Calculations on D023 HfAl3 with HSE06+D3 yield an a-axis lattice constant of 3.923 Å and a c-axis lattice parameter of 16.862 Å. As measured, it has a = 3.99, c = 17.15 Å (X-ray diffraction).